Calculated properties

Compound & Space group & System & Method & Remark & Result & experimental value \\
\hline
Ba3GeTeF5 & P-3m1 & - & r2SCAN+rVV10 & - & net magnetic moment μ 0.00 μB/atom & - \\
BaAgF5 & I-4m2 & - & r2SCAN+rVV10 & - & heat of formation -2.37 eV per atom & - \\
MgBeGeSe4 & I-4 & temperature: 300, carriers: holes, doping: 19 & r2SCAN's bands with HSE06's correction to the gap (with spin-orbit coupling) & - & theoretical Eg (with SOC) 2.55 eV & - \\
Li4CoH4 & I4/m & - & r2SCAN+rVV10, from the optical spectrum & - & Drude plasma energy ħω_p 2.84 eV & - \\
Ba5Au4Te3 & P-3m1 & - & r2SCAN+rVV10 & - & mean atomic volume 35.2 A^3/atom & - \\
Bi2OS2 & P4/nmm & - & HSE06 & - & theoretical bandgap energy 1.30 eV & band gap = 0.99 eV (tetragonal layered, CeOBiS2 type, powder, diffuse reflectance) \\
Cs2CrCl6 & I4/mmm & - & r²SCAN & - & mean atomic volume 30.2 A^3/atom & - \\
K2Dy3O(BO3)3 & Cm & - & r²SCAN & without LO-TO splitting & highest phonon wavenumber at q = 0 (without LO–TO splitting) 1383 cm⁻¹ & - \\
CsSmSe2 & R-3m & - & HSE06 & 4f levels left out & theoretical Eg^dir 3.17 eV & - \\
Ag10Te4Br3 & Cmcm & - & r²SCAN & - & theoretical Eg^dir 1.10 eV & - \\
2H-MoSe2 & P63/mmc & - & r²SCAN & - & electron effective mass m* 0.74 m_0 & MoSe2 (P63/mmc): electron mass = 0.8 m_e (monolayer) \\
CsGaCl4 & I41/a & gap: HSE06, wavelength: 589, thickness: 500 & r2SCAN+rVV10 with independent particles and HSE06's gap, at long wavelengths & - & static refractive index in the independent-particle approximation 1.62; Δn(ω→0) in the IPA 0.004 & - \\
Rb2SrBeI6 & Pnma & - & r²SCAN & - & density ρ 3.52 g/cc; energy above the convex hull of competing phases 42 meV atom⁻¹; cohesion energy 2.92 eV per atom & - \\
Cs2SeI4 & I4/mmm & wavelength: 633, thickness: 10 & r2SCAN, for the best-conducting or the mean polarisation & - & energy ħω_pl of the lowest plasma resonance (highest-conductivity or mean polarisation) 2.01 eV; photon energy at which the interband ε2 reaches 1 for the best-conducting or the mean polarization 5.53 eV & - \\
ReO2N & Cmcm & - & r²SCAN & - & electronic dielectric constant 6.13 & - \\
CaRhIn4 & Pmma & - & r²SCAN & - & net magnetic moment μ 0.00 μB/atom & - \\
RaBa & Pm-3m & - & r2SCAN with the coupling to phonons & - & electronic specific heat coefficient γ calculated with r2SCAN 6.13 mJ/(mol K²) & - \\
perovskite KMgH3 & - & - & rev-vdW-DF2 & - & mean atomic volume 12.7 A^3/atom & volume = 13.04 Å³/atom (diffraction) \\
PmErIn2Te4 & R-3m & - & r²SCAN & 4f moments left out & net magnetic moment μ 0.00 μB/atom & - \\
3R-WSe2 & - & - & r2SCAN+D4 & - & smallest energy separation to the next band among states near the valence band maximum 1.58 eV; mh* along the lightest direction 0.83 m_0; mh* along the heaviest direction 0.93 m_0; splitting between the top two valence bands at the VBM 1.67 eV; average in-plane hole effective mass 0.83 m_0 & WSe2 (2H (Bernal-stacked) bilayer, P63/mmc): hole mass = 0.38 m_e (few layers, 2 layers, scanning SET compressibility) \\
RuBe3 & P63/mmc & - & r²SCAN & - & heat of formation -0.33 eV per atom & - \\
BeAl2SnAs4 & I-4 & temperature: 300 & PET-MAD, anharmonic (SCPH), static frequency at 300 K, on a structure that the potential relaxed and DFT didn't & - & lowest static optical phonon frequency at Γ (SCPH, ML potential, 300 K) 97 cm⁻¹ & - \\
Ba2CdAs2 & Cmc21 & - & HSE06 with spin-orbit coupling & - & single-axis share of the spin texture at the conduction band minimum in HSE06 51 %; HSE06 spin splitting at the conduction band minimum 0.000 meV; HSE06+SOC band gap 0.98 eV; fraction of the valence-band-edge spin texture along a single axis (HSE06) 50 %; valence-band-edge spin splitting calculated with HSE06 1 meV; split-off energy Δ0 at the valence-band maximum in HSE06 0.221 eV & - \\
Th4Si3Te2 & R-3m & - & r²SCAN & - & net magnetic moment μ 0.00 μB/atom & - \\